Q: What does PBE give for a CV2(10-10) slab (space group No. 164) (12.4 Å thin film)?
A: The D(E) averaged from about 0.2 eV below to about 0.2 eV above E_F is 0.783 states/eV per atom.

Task: estimate the MACE-MPA-0 (machine-learned potential) result for a Nb3O8Ti(010) slab (space group No. 65) (10.4 Å thin film).
Answer: surface energy per unit area 0.7 J/m^2

Task: estimate the PBEsol result for wurtzite CdSe (space group P63mc).
Answer: isotropic shear modulus μ (Hill approximation) 14.96 GPa, aggregate Young's modulus Y (VRH) 40.93 GPa, single-crystal elastic constant C11 72.95 GPa, single-crystal elastic constant C12 44.41 GPa, single-crystal elastic constant C13 37.53 GPa and single-crystal elastic constant C33 82.20 GPa
Experimentally, it has a shear modulus of 15 GPa (polycrystal, 298 K), a Young's modulus of 42 GPa, a C11 of 74.1 GPa, a C12 of 46.1 GPa (wurtzite), a C13 of 39.3 GPa (hexagonal, single crystal, constant electric field) and a C33 of 83.6 GPa (single crystal, 298 K).

Task: estimate the PBE result for Br2ClCs2I3Sn (space group No. 42).
Answer: enthalpy of formation -1.2 eV/atom

Task: estimate the PBE result for a Pt2Sn3(0001) slab (space group No. 194) (6.5 Å thin film) (remark: doubtful: it includes the strain energy of another functional's geometry).
Answer: surface energy per unit area 0.7 J/m^2

Task: estimate the PBE+D3(BJ) result for a free-standing 2D crystal of Pt2Se6V (space group No. 12) (layer count 1) (remark: doubtful: the cell's symmetry or starting geometry may have kept it from a lower structure).
Answer: mean nearest-neighbour distance 2.514 Å and out-of-plane distance between the outermost atoms 2.956 Å

Task: estimate the PBEsol result for an AuPdSn8(010) slab (space group No. 21) (5.9 Å thin film) (remark: doubtful: the k-mesh, or the interpolation on it, may be too coarse).
Answer: D(E) averaged from about 0.2 eV below to about 0.2 eV above E_F 0.188 states/eV per atom

Task: estimate the LDA result for the (111) surface of Co (space group Fm-3m) (14.2 Å film).
Answer: D(E) averaged from about 0.2 eV below to about 0.2 eV above E_F 1.167 states/eV per atom, electron spin polarization in an energy window around E_F -71.00 % and maximum local spin moment 1.727 Bohr magnetons